Simulation summary

PBE predicts that Si$_{2}$Sb$_{2}$O (space group I4/mmm) has a density of 3.830 g/cm³, a mean distance to the nearest neighbour of 2.081 Å, a lattice constant a of 5.139 Å, a lattice constant c of 10.37 Å and a mean distance from the Sb site to its 4 nearest neighbours of 2.739 Å.
PBE predicts that Pb$_{2}$Pd$_{3}$Ge (space group R$\bar{3}$m) has a density of 11.35 g/cm³, a mean distance to the nearest neighbour of 2.747 Å, a lattice constant a of 5.812 Å, a lattice constant c of 12.10 Å and a mean distance from the Pb site to its 16 nearest neighbours of 3.279 Å.
PBE+D3(BJ) gives CdMgAsCl (space group P3m1) a density of 3.707 g/cm³, a mean distance to the nearest neighbour of 2.543 Å, a lattice constant a of 4.402 Å, a lattice constant c of 6.595 Å and a mean distance from the Mg site to its 3 nearest neighbours of 2.558 Å.
PBEsol predicts that Sr$_{2}$ZrPbO$_{6}$ (space group I4/m) has a density of 6.680 g/cm³, a mean distance to the nearest neighbour of 2.183 Å, a lattice constant a of 5.797 Å, a lattice constant c of 8.428 Å and a shortest distance from Pb to another atom of 2.151 Å.
PBE+D3(BJ) gives InGa$_{3}$Te$_{4}$ (space group P3m1) a density of 5.583 g/cm³, a mean distance to the nearest neighbour of 2.629 Å, a lattice constant a of 4.139 Å, a lattice constant c of 16.73 Å and a mean distance from the Te site to its 3 nearest neighbours of 2.729 Å.
PBE+D3(BJ) predicts that PbSnO$_{2}$ (space group P4mm) has a density of 7.945 g/cm³ and a mean distance to the nearest neighbour of 2.254 Å.
PBEsol gives Zn$_{6}$SSe$_{5}$ (space group P3m1) a density of 5.192 g/cm³, a mean distance to the nearest neighbour of 2.407 Å, a lattice constant a of 3.944 Å, a lattice constant c of 19.45 Å and a mean distance from the Zn site to its 4 nearest neighbours of 2.421 Å.
PBEsol gives Y$_{2}$Ga$_{3}$AlN$_{6}$ (space group P3m1) a density of 6.351 g/cm³, a mean distance to the nearest neighbour of 2.181 Å, a lattice constant a of 3.157 Å, a lattice constant c of 15.09 Å and a mean distance from the Y site to its 6 nearest neighbours of 2.320 Å.
LDA gives BiCuSO (space group P4/nmm) a density of 8.721 g/cm³, a mean distance to the nearest neighbour of 2.323 Å, a lattice constant a of 3.808 Å, a lattice constant c of 8.418 Å and a mean distance from the S site to its 4 nearest neighbours of 2.353 Å. In experiments on it, a = 3.869, c = 8.56 Å.
PBE predicts that B2 TaRu has a density of 14.66 g/cm³, a mean distance to the nearest neighbour of 2.748 Å, a lattice constant a of 3.173 Å and a mean distance from the Ta site to its 8 nearest neighbours of 2.748 Å. In the lab, TaRu (Pm-3m) shows a = 3.187 Å (diffraction). In the lab, TaRu (L1_0, P4/mmm) shows a density of 14.83 g/cm³.
PBEsol predicts that ZnPtAs$_{2}$ (space group R3m) has a density of 7.901 g/cm³, a mean distance to the nearest neighbour of 2.398 Å, a lattice constant a of 4.024 Å, a lattice constant c of 18.44 Å and a mean distance from the Pt site to its 4 nearest neighbours of 2.407 Å.
PBEsol predicts that ScGaN$_{2}$ (space group P3m1) has a density of 4.645 g/cm³, a mean distance to the nearest neighbour of 1.991 Å, a lattice constant a of 3.341 Å, a lattice constant c of 15.83 Å and a mean distance from the Sc site to its 4 nearest neighbours of 2.056 Å.
rev-vdW-DF2 predicts that GeVCSn (space group R3m) has a density of 5.895 g/cm³, a mean distance to the nearest neighbour of 2.190 Å, a lattice constant a of 3.140 Å, a lattice constant c of 25.17 Å and a mean distance from the V site to its 3 nearest neighbours of 1.923 Å.
PBEsol predicts that HfCrTiN$_{3}$ (space group P3m1) (remark: not the ground state) has a density of 9.158 g/cm³, a mean distance to the nearest neighbour of 2.107 Å, a lattice constant a of 3.065 Å, a lattice constant c of 7.139 Å and a mean distance from the Cr site to its 6 nearest neighbours of 2.074 Å.
LDA predicts that Pd$_{2}$NiGa (space group Pmm2) has a density of 10.84 g/cm³, a mean distance to the nearest neighbour of 2.577 Å, a lattice constant a of 2.810 Å, a lattice constant b of 4.119 Å, a lattice constant c of 4.516 Å and a mean distance from the Ga site to its 12 nearest neighbours of 2.652 Å.
PBE gives NbW$_{4}$GeSi$_{9}$ (space group I4mm) a density of 9.086 g/cm³, a mean distance to the nearest neighbour of 2.629 Å, a lattice constant a of 3.248 Å, a lattice constant c of 39.96 Å and a mean distance from the Nb site to its 10 nearest neighbours of 2.677 Å.
rev-vdW-DF2 predicts that WMoS$_{4}$ (space group P$\bar{3}$m1) has a density of 6.294 g/cm³, a mean distance to the nearest neighbour of 2.413 Å, a lattice constant a of 3.170 Å, a lattice constant c of 24.75 Å and a mean distance from the S site to its 3 nearest neighbours of 2.413 Å.
PBE+D3(BJ) gives AuGaTe$_{2}$ (space group P$\bar{6}$m2) a density of 6.932 g/cm³, a mean distance to the nearest neighbour of 2.724 Å, a lattice constant a of 4.595 Å, a lattice constant c of 20.51 Å and a mean distance from the Te site to its first shell of neighbours of 2.758 Å.
PBE predicts that MoSi (space group P213) (+2.4% biaxial strain in the (110) plane) has a density of 6.876 g/cm³, a mean distance to the nearest neighbour of 2.465 Å, a shortest distance from Si to its first shell of neighbours of 2.443 Å, a longest distance from Si to its first shell of neighbours of 3.091 Å and a strain normal to the (110) plane of -1.577 %.
PBE predicts that NiAgIn (space group P6$_{3}$/mmc) has a density of 9.112 g/cm³, a mean distance to the nearest neighbour of 2.703 Å, a lattice constant a of 4.595 Å, a lattice constant c of 5.609 Å and a mean distance from the Ag site to its 11 nearest neighbours of 2.870 Å.
PBEsol predicts that In$_{3}$AlAs$_{4}$ (space group R3m) has a density of 5.190 g/cm³, a mean distance to the nearest neighbour of 2.565 Å, a lattice constant a of 4.234 Å, a lattice constant c of 41.50 Å and a mean distance from the As site to its 4 nearest neighbours of 2.594 Å.
PBEsol predicts that Ga$_{3}$Al$_{3}$N$_{5}$As (space group Cm) has a density of 4.796 g/cm³, a mean distance to the nearest neighbour of 1.952 Å, a lattice constant a of 12.30 Å, a lattice constant b of 3.255 Å, a lattice constant c of 7.797 Å and a β of the conventional cell of 105.2 °.
PBE gives ZrNbTi2O8 (space group C222) a density of 4.384 g/cm³, a mean distance to the nearest neighbour of 1.995 Å, a lattice constant a of 5.551 Å, a lattice constant b of 10.03 Å, a lattice constant c of 5.548 Å and a mean distance from the Nb site to its 6 nearest neighbours of 2.002 Å.
PBEsol gives Pb$_{2}$NbTaO$_{6}$ (space group P4/mmm) a density of 9.873 g/cm³, a mean distance to the nearest neighbour of 2.173 Å, a lattice constant a of 4.039 Å, a lattice constant c of 8.086 Å and a mean distance from the Nb site to its 6 nearest neighbours of 2.027 Å.
PBE gives Ga$_{3}$Al$_{2}$Sb$_{5}$ (space group R3m) a density of 4.810 g/cm³, a mean distance to the nearest neighbour of 2.692 Å, a lattice constant a of 4.401 Å, a lattice constant c of 53.84 Å and a mean distance from the Sb site to its 4 nearest neighbours of 2.694 Å.
PBEsol gives tungsten (W) (space group Im$\bar{3}$m) a density of 19.47 g/cm³, a mean distance to the nearest neighbour of 2.731 Å, a lattice constant a of 3.153 Å and a mean distance from the W site to its 8 nearest neighbours of 2.731 Å. When it is measured, the density is 19.3 g/cm³ (bulk) and a = 3.16 Å (bcc, 298 K).
PBE predicts that Al$_{3}$GaO$_{6}$ (space group R32) (R32 order with 39% unlike pairs) has a density of 4.525 g/cm³, a mean distance to the nearest neighbour of 1.892 Å, a lattice constant a of 4.867 Å and a lattice constant c of 26.48 Å.
PBEsol gives Ba$_{2}$HfTiO$_{6}$ (space group Fm$\bar{3}$m) a density of 7.372 g/cm³, a mean distance to the nearest neighbour of 2.173 Å and a lattice constant a of 8.133 Å.
r2SCAN predicts that aluminum monoselenide (AlSe) (space group I4/mcm) has a density of 3.692 g/cm³, a mean distance to the nearest neighbour of 2.548 Å, a lattice constant a of 7.957 Å, a lattice constant c of 6.021 Å and a mean distance from the Al site to its first shell of neighbours of 3.017 Å.
PBEsol predicts that BiScN$_{2}$ (space group C2/m) has a density of 8.441 g/cm³, a mean distance to the nearest neighbour of 2.261 Å, a lattice constant a of 11.16 Å, a lattice constant b of 3.362 Å, a lattice constant c of 6.035 Å and a β of the conventional cell of 101.4 °.
PBE gives Fe$_{4}$Co$_{3}$Ni (space group Cmmm) a density of 8.215 g/cm³, a mean distance to the nearest neighbour of 2.465 Å, a lattice constant a of 5.679 Å, a lattice constant b of 11.30 Å, a lattice constant c of 2.890 Å and a mean distance from the Ni site to its 14 nearest neighbours of 2.637 Å.
PBE+D3(BJ) predicts that epsilon-indium monoselenide (space group P$\bar{6}$m2) has a density of 5.492 g/cm³, a mean distance to the nearest neighbour of 2.661 Å, a lattice constant a of 4.036 Å, a lattice constant c of 16.61 Å and a shortest distance from In to another atom of 2.660 Å. Experiment gives InSe (P-6m2) a = 4.005, c = 16.64 Å (X-ray diffraction). Experiment gives InSe (rhombohedral, R3m) a density of 5.59 g/cm³.